First-principles data

Q: What does DFT-PBEsol give for tetragonal HfCoPt$_{2}$ (space group I4/mmm)?
A: The energy of formation is -0.8 eV per atom.

Task: estimate the vdW-DF-cx result for orthorhombic CaAuIn$_{2}$ (space group Cmcm) (remark: doubtful: it includes the strain energy of another functional's geometry).
Answer: energy of formation -0.6 eV per atom

Task: estimate the DFT-HSE06 result for orthorhombic Sn$_{2}$SiN$_{4}$ (space group Imma) (remark: doubtful).
Answer: energy of formation -0.1 eV per atom

Task: estimate the r²SCAN+SOC result for hexagonal Zr$_{6}$CuTe$_{2}$ (space group P-62m) (remark: doubtful: it includes the strain energy of another functional's geometry).
Answer: energy of formation -0.6 eV per atom

Q: What does rev-vdW-DF2 give for monoclinic Sb$_{4}$As$_{2}$Te$_{3}$S (space group Cm)?
A: The energy of formation is -0.1 eV per atom.

Q: What does PET-MAD-S 1.6 (machine-learned potential) give for Ti3Cu3S8 (space group R-3m)?
A: The energy of formation is -1.1 eV per atom.

Task: estimate the DFT-r2SCAN result for anticotunnite magnesium silicide.
Answer: energy of formation -0.1 eV per atom
In the lab, Mg2Si (Fm-3m) shows a formation enthalpy of -0.23 eV/atom.

Task: estimate the DFT-HSE06 result for orthorhombic BaSr$_{7}$Pb$_{2}$Te$_{10}$ (space group Amm2).
Answer: energy of formation -1.7 eV per atom

Q: What does GAM give for monoclinic Ca$_{2}$ZrSnP$_{2}$N$_{2}$ (space group P2/m)?
A: The energy of formation is -0.2 eV per atom.

Task: estimate the SevenNet-0 (machine-learned potential) result for CaAu2GaAl (space group I-4m2).
Answer: energy of formation -0.6 eV per atom

Q: What does SevenNet-0 (machine-learned potential) give for monoclinic cadmium pyroniobate (space group C2/m)?
A: The energy of formation is -2.1 eV per atom.

Q: What does DFT-PBEsol give for monoclinic InGa$_{3}$AsSb$_{3}$ (space group Cm)?
A: The energy of formation is 0.0 eV per atom.